DFT results

compound  space group  system  method  remark  result  observed
Hf5In  No. 123  -  r2SCAN  -  formation enthalpy -0.1 eV/atom  -
Ta4V3  No. 191  neutral antisite vanadium on the tantalum sublattice (14-fold site), 28-atom supercell  HSE06  -  density of states within about 0.4 eV of the Fermi energy 0.725 states/eV per atom  -
Al2CS  No. 122  -  r2SCAN  doubtful  hole eff. mass (directional harmonic avg.) 0.519 mₑ  -
RhRu2Ti3  No. 123  -  r2SCAN  -  unit cell dimension a 3.087 Å; c lattice constant 9.167 Å; density 8.526 g/cm3; mean NN distance 2.654 Å; average distance d_avg from Rh to the 8 nearest atoms 2.679 Å  -
BiTeU  No. 129  (001) facet, d_slab = 8.9 Å  PET-OMat-S (machine-learned potential)  -  surface energy 0.4 J m-2  -
Ni2AlP  P21/c  -  LDA  -  density of states within about 0.4 eV of the Fermi energy 0.322 states/eV per atom  -
In7Rh4Y3  No. 2  neutral vacancy on the rhodium sublattice (9-fold site), 28-atom supercell, elemental reference states  r2SCAN+SOC  doubtful: it includes the strain energy of another functional's geometry  E_form 0.9 eV  -
Cu2GeHgS2Te2  No. 42  magnesium at the copper position, site fraction 1/8  HSE06  -  density of states within about 0.4 eV of the Fermi energy 0.120 states/eV per atom  -
Co8Cu2NbTi  No. 8  palladium at the copper position (next to 12 Co, 3 Cu and 1 Nb), site fraction 1/6  PBEsol  -  density of states within about 0.4 eV of the Fermi energy 1.375 states/eV per atom; spin polarization ratio near the Fermi energy -38.48 %; maximum atom-resolved spin moment 1.401 μ_B  -
S3SeSnZr  No. 12  antimony at the tin position (next to 4 S and 2 Se), site fraction 1/4  vdW-DF-cx  doubtful: it includes the strain energy of another functional's geometry  ΔE_sub 0.5 eV  -
Mg2O7V2  No. 12  neutral vacancy on the oxygen sublattice (4-fold site), 33-atom supercell  r2SCAN  -  total spin moment m_s of the cell 2 μ_B; maximum atom-resolved spin moment 0.628 μ_B  -
BrHPbSe  No. 12  neutral antisite selenium on the lead sublattice, 24-atom supercell  r2SCAN+rVV10  -  mean radial shift ⟨Δr⟩ of the defect's first neighbours (negative if inward) -0.143 Å; maximum atomic displacement in the host lattice 0.541 Å  -
GdInO3  P63cm  -  HISS  -  calculated maximum bandgap in the neighbourhood of the Fermi energy 4.150 eV; calculated occupied-unoccupied gap 4.150 eV; maximum atom-resolved spin moment 6.938 μ_B  -
AgCl3Sn  No. 148  (10-10) facet, d_slab = 4.1 Å  r2SCAN  -  surface energy 0.1 J m-2  -
C4Mo3NbTi4  No. 160  neutral antisite molybdenum on the titanium sublattice (site 1 of 2), 24-atom supercell  PBEsol  -  density of states within about 0.4 eV of the Fermi energy 0.795 states/eV per atom  -
SrAg2GaSn  Imm2  -  rev-vdW-DF2  -  density of states within about 0.4 eV of the Fermi energy 0.425 states/eV per atom  -
θ-NTa  No. 187  -  TPSS  -  density of states within about 0.4 eV of the Fermi energy 0.051 states/eV per atom  -
S3TeZn4  No. 121  -  HSE06  -  calculated band gap 2.6 eV  -
MgCd4S5  Cm  P substituting for S (site 2 of 5), 1 in 15  WC  -  maximum atom-resolved spin moment 0.530 μ_B  -
CdK3P2Rb  No. 160  -  PET-OMat-S (machine-learned potential)  -  Hill shear modulus 7.09 GPa; Young's modulus E in the Hill approximation 18.42 GPa; maximum phonon frequency at Γ (simulation cell) 325.8 cm-1; enthalpy of mixing ΔH_mix from the R-3m end members Rb4CdP2 and K4CdP2 3.716 meV atom⁻¹; isotropic Poisson ratio (VRH) 0.300; polycrystalline longitudinal sound velocity 3.249 km s⁻¹  -
Sb2SeTe2  No. 8  -  rev-vdW-DF2  -  bulk modulus B_0 34 GPa  Sb2SeTe2 (R-3m): bulk modulus = 44 GPa (powder, high-pressure X-ray diffraction)
AsCa2CdSb  No. 36  -  r2SCAN  -  average volume per atom 28 A^3/atom  -
Cd4HgS5  Imm2  (010) surface, 10.3 Å film  HSE06  -  conduction band minimum below the vacuum level 4.2 eV  -
Ga6Sr  No. 123  silicon at the gallium position (3-fold site), site fraction 1/24  PBEsol  -  ΔE_sub 0.5 eV  -